Calculated properties

PBEsol gives rhombohedral BiAs (bismuth arsenide) (#160) (constrained to the BiSb lattice) (remark: without LO-TO splitting) a highest phonon wavenumber at q = 0 (without LO–TO splitting) of 141 cm⁻¹.

PBE gives tetragonal BiNaTe2 (#123) (remark: without LO-TO splitting) a highest phonon wavenumber at q = 0 (without LO–TO splitting) of 179 cm⁻¹.

LDA gives PbGe3 (P3m1) (remark: without LO-TO splitting) a highest phonon wavenumber at q = 0 (without LO–TO splitting) of 259 cm⁻¹.

r2SCAN+D4 predicts that trigonal tellurium (uniaxial strain ε = -4.5% along [1-100]) (remark: without LO-TO splitting) has a highest phonon wavenumber at q = 0 (without LO–TO splitting) of 140 cm⁻¹. As measured, unstrained Te (crystalline tellurium (helical chains), P3121) has a highest zone-centre phonon of 144 cm⁻¹ (Raman spectroscopy).

vdW-DF-cx gives ScZn2 (P6/mmm) (at 3 GPa) (remark: without LO-TO splitting) a highest phonon wavenumber at q = 0 (without LO–TO splitting) of 231 cm⁻¹.

r²SCAN predicts that 4H-copper (#194) (uniaxial strain ε = +1.5% along [11-20]) (remark: without LO-TO splitting) has a highest phonon wavenumber at q = 0 (without LO–TO splitting) of 259 cm⁻¹.

PET-OMAD-S (machine-learned potential) gives trigonal In6P3As2Sb (#156) (remark: without LO-TO splitting) a highest phonon wavenumber at q = 0 (without LO–TO splitting) of 314 cm⁻¹.

PET-OMAD-S (machine-learned potential) predicts that NbSiC2 (Pm) (remark: without LO-TO splitting) has a highest phonon wavenumber at q = 0 (without LO–TO splitting) of 877 cm⁻¹.

PBE predicts that cubic strontium zirconium trioxide (#221) (remark: without LO-TO splitting) has a highest phonon wavenumber at q = 0 (without LO–TO splitting) of 531 cm⁻¹.

PBE gives rhombohedral ScAlO3 (scandium orthoaluminate) (#161) (remark: without LO-TO splitting) a highest phonon wavenumber at q = 0 (without LO–TO splitting) of 680 cm⁻¹.

PET-MAD-S 1.6 (machine-learned potential) predicts that tetragonal Na2Cs3Cl5 (#123) (remark: without LO-TO splitting) has a highest phonon wavenumber at q = 0 (without LO–TO splitting) of 193 cm⁻¹.

MACE-MPA-0+D3(BJ) (machine-learned potential) gives trigonal Al4Te2SeS (#156) (remark: without LO-TO splitting) a highest phonon wavenumber at q = 0 (without LO–TO splitting) of 400 cm⁻¹.

GFN1-xTB (tight binding) predicts that orthorhombic ReMoW2S8 (#44) (remark: doubtful: it relaxed to a cell whose proportions differ from the given one's by over 8%; without LO-TO splitting) has a highest phonon wavenumber at q = 0 (without LO–TO splitting) of 439 cm⁻¹.

LDA gives L12 MnNi3 (remark: without LO-TO splitting) a highest phonon wavenumber at q = 0 (without LO–TO splitting) of 310 cm⁻¹.

PBEsol+D3(BJ) gives fluorite-type CuAl2 (#225) (remark: without LO-TO splitting) a highest phonon wavenumber at q = 0 (without LO–TO splitting) of 305 cm⁻¹.

PET-OMat-S (machine-learned potential) gives rhombohedral CrTa2C2 (#166) (remark: without LO-TO splitting) a highest phonon wavenumber at q = 0 (without LO–TO splitting) of 639 cm⁻¹.